Calculated properties

1. NbV3Rh12 [Im-3m, No. 229]: DFT (r2SCAN) near-Fermi-level density of states (DOS, window half-width ≈ 0.4 eV) 0.655 states/eV per atom
2. IrRhIn4 [P4/mmm, No. 123]: RPA@r2SCAN heat of formation -0.3 eV/atom
3. L12 Ni3Sn [Pm-3m]: DFT (r2SCAN) unit cell dimension a 3.691 Å, ρ 9.731 g cm⁻³, mean nearest-neighbour distance 2.610 Å, smallest first-neighbour distance of tin 2.610 Å, longest Sn bond length in the first coordination shell 2.610 Å; vs lab value: a = 3.734 Å (single crystal, single-crystal X-ray diffraction)
4. TiCoCu [I4mm, No. 107], at 7.5 GPa: EAM (force field) (remark: doubtful: it relaxed to a cell whose proportions differ from the given one's by over 8%) mean atomic volume 13 A^3/atom